First-principles data

When orthorhombic In6Ni3Eu [Pmmn, orthorhombic] is calculated with PBE+U, the largest spin moment on one atom is 6.730 μB.
When orthorhombic FeCu2SiTe4 [Fmm2, orthorhombic] (biaxial ε_∥ = +0.8%, (001) plane) is calculated with DFT (PBEsol), the largest spin moment on one atom is 2.801 μB, the energy relative to the unstrained cell is 0.600 meV/atom and the mean in-plane stress, positive in tension is 0.528 GPa.
When orthorhombic Zr2NiO5 [Cmcm, orthorhombic] is calculated with DFT (r2SCAN), the largest spin moment on one atom is 1.690 μB.
In experiments on MnBaSb2 (I4/mmm), the ordered moment is 3.95 μB (for Mn, at 4 K, by neutron diffraction, on a single crystal). When tetragonal MnBaSb2 [I4/mmm, tetragonal] is calculated with RPBE, the largest spin moment on one atom is 3.798 μB.
We ran PBE+U on trigonal Mn2SrP2O8 [P-3, trigonal] and found that its largest spin moment on one atom is 4.610 μB.
We ran DFT (PBEsol) on orthorhombic Hf2FeKO6 [Amm2, orthorhombic] (remark: not the ground state) and found that its largest spin moment on one atom is 3.891 μB.
We ran DFT (PBE) on a sheet of cobalt chloride (uniaxial strain ε_xx = -0.75%, x ∥ shortest lattice vector) and found that its largest spin moment on one atom is 2.499 μB.
When monoclinic Ni3GeO4 [Cm, monoclinic] (uniaxially strained by +1% along [001]) is calculated with r2SCAN+rVV10, the largest spin moment on one atom is 1.665 μB.
We ran DFT (PBEsol) on triclinic Pt2FeCuF12 [P-1, triclinic] and found that its largest spin moment on one atom is 3.886 μB.
We ran PBE+U on hexagonal Rh2VBa3O9 [P63/mmc, hexagonal] and found that its largest spin moment on one atom is 0.270 μB.
We ran DFT (LDA) on AgInFe4O8 [F-43m] (remark: not the ground state; doubtful) and found that its largest spin moment on one atom is 3.463 μB.
When rhombohedral VLiF3 [R-3, rhombohedral] is calculated with WC, the largest spin moment on one atom is 2.242 μB.
In the lab, CoF2 (P42/mnm) shows an ordered moment of 2.57 μB (for Co, at a low temperature). We ran DFT (PBEsol) on tetragonal cobalt(II) fluoride [P42/mnm, tetragonal] (remark: not the ground state) and found that its largest spin moment on one atom is 2.632 μB.
In the lab, Sr2NiMoO6 (I4/m) shows an ordered moment of 1.88 μB (for Ni, 20 K, neutron powder diffraction). We ran DFT (PBEsol) on cubic strontium nickel molybdate and found that its largest spin moment on one atom is 1.573 μB.
When rhombohedral Ni2MnSeO6 [R3, rhombohedral] is calculated with DFT (r2SCAN), the largest spin moment on one atom is 4.490 μB.
We ran DFT (r2SCAN) on triclinic MnRb4O3 [P-1, triclinic] and found that its largest spin moment on one atom is 4.260 μB.
We ran PBE+U on tetragonal Ga8RhGd2 [P4/mmm, tetragonal] and found that its largest spin moment on one atom is 6.910 μB.
When monoclinic NiCa2B2O6 [P21/c, monoclinic] is calculated with PBE+U, the largest spin moment on one atom is 1.770 μB.
When cubic NiScSb [F-43m, cubic] (cell parameters taken from LuNiSb) is calculated with DFT (PBE), the largest spin moment on one atom is 0.000 μB.
We ran DFT (PBEsol) on tetragonal TiZr2NbO8 [P-4m2, tetragonal] and found that its largest spin moment on one atom is 0.367 μB.
When rhombohedral Co3TaLi4O8 [R-3m, rhombohedral] is calculated with r2SCANh, the largest spin moment on one atom is 2.836 μB.
When unstrained NaMnAs (tetragonal Cu2Sb-type, P4/nmm) is measured, the ordered moment is 4 μB (powder, for Mn, neutron diffraction). We ran DFT (PBEsol) on NaMnAs [P4/nmm] (+2.25% shear strain between [110] and [001]) and found that its largest spin moment on one atom is 3.512 μB.
We ran DFT (PBE) on cubic Co6W6B [Fd-3m, cubic] and found that its largest spin moment on one atom is 0.000 μB.
When orthorhombic Mn3CaSr2O9 [Fmm2, orthorhombic] is calculated with PBE+U, the largest spin moment on one atom is 3.210 μB.